First-principles data

GdB3O6 (P-1) / HSE06 / calculated minimum direct band gap: 7.57 eV
WYBaRbO6 (P4/nmm) / HSE06 / calculated minimum direct band gap: 3.92 eV
VNbLi2S4 (Pmma) / HSE06 / calculated minimum direct band gap: 1.40 eV / bandgap calculated with spin–orbit coupling (SOC): 1.21 eV
rhombohedral Sb2Se3 (R-3m) / HSE06 / calculated minimum direct band gap: 0.33 eV [lab value: Sb2Se3 (phase not stated): smallest direct gap = 1.17 eV (polycrystal, stoichiometric)]
CdAgCaO3 (P-1) / HSE06 / calculated minimum direct band gap: 0.82 eV / bandgap calculated with spin–orbit coupling (SOC): 0.68 eV
GaCoMo (F-43m) / HSE06 / calculated minimum direct band gap: 0.30 eV
NaCs2As3O9 (R3) / r²SCAN / calculated minimum direct band gap: 4.24 eV
CoZnS2 (R3m) / HSE06 / calculated minimum direct band gap: 2.94 eV
CuLi2Sb (F-43m) / HSE06 / calculated minimum direct band gap: 1.86 eV
TaOCl2 (C2/m) / HSE06 / calculated minimum direct band gap: 1.90 eV / bandgap calculated with spin–orbit coupling (SOC): 1.79 eV
OsSi2 (Cmce) / r²SCAN / calculated minimum direct band gap: 1.21 eV
TiO(NO3)2 (P21/m) / HSE06 / calculated minimum direct band gap: 4.18 eV
Ce3N4 (I-43d) / HSE06 / calculated minimum direct band gap: 2.56 eV / ρ: 7.96 g cm⁻³ / ΔE vs. competing phases: 96 meV per atom
GaCd2SbS2 (Cmc21) / HSE06 / calculated minimum direct band gap: 1.70 eV / bandgap calculated with spin–orbit coupling (SOC): 1.61 eV
CdPbSiS4 (P212121) / HSE06 / calculated minimum direct band gap: 3.12 eV
MgSi10C10 (P3m1) / HSE06 / calculated minimum direct band gap: 1.70 eV / ρ: 3.13 g cm⁻³ / ΔE vs. competing phases: 51 meV per atom
BaPb2Co3Ge3O12 (P63) / r2SCAN+U / calculated minimum direct band gap: 3.39 eV
InLa3O6 (Cmc21) / HSE06 / calculated minimum direct band gap: 4.47 eV / ρ: 6.37 g cm⁻³ / ΔE vs. competing phases: 21 meV per atom
α-GeSe / HSE06 / calculated minimum direct band gap: 1.38 eV [lab value: smallest direct gap = 1.21 eV (orthorhombic layered, 300 K, photoreflectance)]
GaN (Pm-3n) / HSE06 / calculated minimum direct band gap: 2.80 eV / ρ: 4.99 g cm⁻³ / ΔE vs. competing phases: 147 meV per atom [lab value: GaN (wurtzite, P63mc): band gap = 3.4 eV (at Γ), density = 6.09 g/cm³ (300 K)]
half-Heusler ZrFeTe / HSE06 / calculated minimum direct band gap: 2.54 eV
Ti2CrMg2O8 (P21/c) / r2SCAN+U / calculated minimum direct band gap: 0.30 eV
FeTlAlH6 (C2/m) / HSE06 / calculated minimum direct band gap: 2.62 eV / bandgap calculated with spin–orbit coupling (SOC): 2.34 eV
SnKSb (P3m1) / HSE06 / calculated minimum direct band gap: 0.77 eV / ρ: 4.18 g cm⁻³ / ΔE vs. competing phases: 16 meV per atom